With DFT (r2SCAN), we obtain for the (110) surface of Cu<sub>2</sub>MnGe (space group I4/mmm, tetragonal) a surface energy per unit area of 1.18 J m⁻².
With DFT (r2SCAN), we obtain for TeSe<sub>2</sub> (space group P-1, triclinic) an enthalpy of formation of 0.01 eV per atom.
With r2SCANh, we obtain for ZnO<sub>2</sub> (space group Pa-3, cubic) a computed band gap of 4.06 eV. In the lab, ZnO2 (Pa-3) shows a band gap of 4.6 eV (nanostructure, optical absorption).
Calculations on Mo<sub>10</sub>Si<sub>5</sub>P (space group I422, tetragonal) with DFT (r2SCAN) yield an enthalpy of formation of -0.39 eV per atom.
Calculations on CdZnAs<sub>4</sub> (space group F222, orthorhombic) (temperature: 300) with Boltzmann equation in r2SCAN+rVV10 yield a BTE-calculated mean phonon thermal conductivity κ<sub>ph</sub> at 300 K using the r²SCAN functional of 3.88 W/m-K, a minimum over directions of the lattice thermal conductivity κ<sub>l</sub> at 300 K from r2SCAN Boltzmann transport of 3.18 W/m-K, a r2SCAN Boltzmann-transport lattice thermal conductivity anisotropy (highest/lowest direction) at 300 K of 1.54, a mean phonon Γ/ω at 300 K (r2SCAN BTE) of 1.94 % and a Wigner coherence term as a fraction of the total lattice thermal conductivity at 300 K (r2SCAN, Boltzmann transport) of 2.48 %.
Calculations on Cs<sub>2</sub>TeO<sub>3</sub> (space group P-3, trigonal) with DD-RSH-CAM with spin-orbit coupling yield a computed band gap of 6.64 eV.
Calculations on the (110) surface of ZrNb<sub>7</sub> (space group P4/mmm, tetragonal) with DFT (r2SCAN) yield a surface energy per unit area of 2.07 J m⁻².
Calculations on SrTa2N4 (space group Pnma) with Meep, on r2SCAN with the gap of HSE06 yield a WGP ER (λ = 193 nm) of 32.3 dB and a wire-grid transmission for the passed polarisation at 193 nm of 27 %.
With DFT (r2SCAN), we obtain for CoPt<sub>2</sub> (space group I4/mmm, tetragonal) a largest local moment of 2.26 μB, a saturation magnetisation μ_0M_s of 0.76 T, an absolute spin polarisation at the Fermi level of 45 % and a magnetic energy difference ΔE = E<sub>other</sub> − E<sub>FM</sub> (lowest-energy other order) of 39 meV per magnetic atom.
With DFT (r2SCAN), we obtain for PdH<sub>4</sub> (space group I4/mmm, tetragonal) a magnetic moment per atom of 0.00 μ_B/atom.
Calculations on PbSn<sub>2</sub>PoTe<sub>2</sub> (space group I4/mmm, tetragonal) with r2SCAN+rVV10 yield a cell volume per atom of 33.3 Å3/atom.
Calculations on Zr<sub>3</sub>AlC<sub>2</sub> MAX phase with DFT (r2SCAN) yield an enthalpy of formation of -0.85 eV per atom.
Calculations on MoB3As5 (space group P3m1) with DFT (r2SCAN) yield a computed E<sub>g</sub> (direct) of 0.49 eV.
With DFT (r2SCAN), we obtain for RuSi<sub>3</sub> (space group P6<sub>3</sub>/mmc, hexagonal) a magnetic moment per atom of 0.00 μ_B/atom.
With r2SCAN+U, we obtain for TiV<sub>2</sub>O<sub>6</sub> (space group Pnnm, orthorhombic) a compression modulus of 240 GPa.
With r2SCAN+rVV10, we obtain for CsSn<sub>2</sub>I<sub>5</sub> (space group C2/m, monoclinic) a frequency of the lowest-lying optical mode of 16 cm-1, a highest zone-centre vibrational frequency including the LO shift of 149 cm-1 and a Cs vibrational wavenumber (in phase with its own images) of 37 cm-1.
Calculations on Sn<sub>3</sub>W<sub>4</sub>S<sub>11</sub> (space group P3, trigonal) with r2SCAN+rVV10 yield an enthalpy of formation of -0.72 eV per atom.
Calculations on β-ZrMo<sub>2</sub>O<sub>8</sub> with HSE06, with r2SCAN's spin-orbit correction yield a computed photodiode E<sub>g</sub> of 4.40 eV.
Calculations on the (10-10) surface of cinnabar-type HgSe with r2SCAN+rVV10 yield a surface energy per unit area of 0.32 J m⁻².
Calculations on Li<sub>3</sub>Ta<sub>3</sub>OSeSF<sub>12</sub> (space group P4/n, tetragonal) with r2SCANh yield a magnetic moment per atom of 0.00 μ_B/atom.
Calculations on YAl<sub>2</sub>N<sub>3</sub> (space group Cmc2<sub>1</sub>, orthorhombic) with DFT (r2SCAN) yield a mass per unit volume of 4.12 g/cc, an E<sub>hull</sub> (compound itself excluded from the hull) of 99 meV atom⁻¹ and a crystal binding energy relative to isolated atoms of 5.92 eV per atom.
Calculations on Tl<sub>2</sub>Pt<sub>3</sub>Sb<sub>2</sub>O<sub>12</sub> (space group C2/m, monoclinic) with hybrid DFT (HSE06) yield a computed band gap of 1.44 eV.
With r2SCAN+rVV10, we obtain for Ag<sub>3</sub>Pb<sub>2</sub>Si<sub>3</sub>P<sub>6</sub> (space group I-43m, cubic) a cell volume per atom of 20.4 Å3/atom.
With DFT (r2SCAN), we obtain for Mg<sub>4</sub>CdZnN<sub>4</sub> (space group P4/mmm, tetragonal) a mass per unit volume of 3.31 g/cc and a crystal binding energy relative to isolated atoms of 3.44 eV per atom.
With DFT (r2SCAN), we obtain for Ca<sub>3</sub>CdO<sub>4</sub> (space group I4/mmm, tetragonal) a magnetic moment per atom of 0.00 μ_B/atom.
With Boltzmann equation in the hybrid HSE06, with As's mass set to 31, we obtain for KGa<sub>5</sub>SnAsP<sub>5</sub> (space group P3m1, trigonal) (temperature: 300, mass of: As, mass: 31.0) an off-diagonal share of the phonon thermal conductivity at 300 K in an HSE06 BTE calculation with the mass of one atomic species changed of 0.74 %, a HSE06-BTE ratio of four-phonon to total scattering for heat-conducting modes at T = 300 K, with the mass of one atomic species altered of 13.2 %, a phonon mean free path at 50% cumulative lattice thermal conductivity at 300 K (BTE, HSE06, one element's mass changed) of 61.1 nm, an a-axis lattice thermal conductivity at 300 K (BTE, HSE06, atomic mass of one element modified) of 17.71 W/m-K, a BTE-calculated LTC along the b axis at 300 K using the HSE06 hybrid functional with one element assigned a different mass of 17.71 W/m-K and a c-axis lattice thermal conductivity κ<sub>l</sub> at T = 300 K from Boltzmann transport with the HSE06 hybrid functional and a modified mass for one element of 2.43 W/m-K.
With TASK, we obtain for La3Y9Sc7Ga12SbO48 (space group R3) a computed band gap of 2.94 eV.
Calculations on Li<sub>3</sub>Sn<sub>3</sub>Ge<sub>2</sub> (space group P6<sub>3</sub>/mcm, hexagonal) with r2SCAN, for the best-conducting or the mean polarisation yield a ħω_p of the lowest plasmon (most conductive polarisation or polarisation average) of 13.84 eV.
With Boltzmann equation in the hybrid HSE06, we obtain for CaMg2P2 (space group P-3m1) a HSE06 BTE fraction of phonon thermal conductivity arising from intermode tunneling at 300 K of 1.45 %, a ratio of largest to smallest principal lattice thermal conductivity at 300 K from the phonon Boltzmann equation at the HSE06 level of 1.15, a lowest principal lattice thermal conductivity (LTC) at 300 K from an HSE06 phonon BTE calculation of 7.21 W/m-K, a mean relative phonon linewidth at 300 K (HSE06) of 1.2 % and a direction-averaged lattice thermal conductivity κ<sub>lat</sub> at 300 K from the HSE06 phonon BTE of 7.93 W/m-K.
Calculations on tetragonal Fe<sub>2</sub>B with DFT (r2SCAN) yield a mass per unit volume of 7.41 g/cc, an E<sub>hull</sub> (compound itself excluded from the hull) of -28 meV atom⁻¹, a crystal binding energy relative to isolated atoms of 5.42 eV per atom and an electronic DOS g(E<sub>F</sub>) of 0.51 per eV per atom. Experiment gives it a density of 7.3 g/cm³ (tetragonal).
Calculations on Dy<sub>6</sub>ReO<sub>12</sub> (space group R-3, rhombohedral) with DFT (r2SCAN) (remark: 4f moments left out; the magnetic order is undecided) yield a largest local moment of 0.44 μB.
With DFT (r2SCAN), we obtain for Nb<sub>3</sub>V<sub>5</sub>O<sub>20</sub> (space group P4, tetragonal) a static dielectric constant ε<sub>0</sub> of 42.4.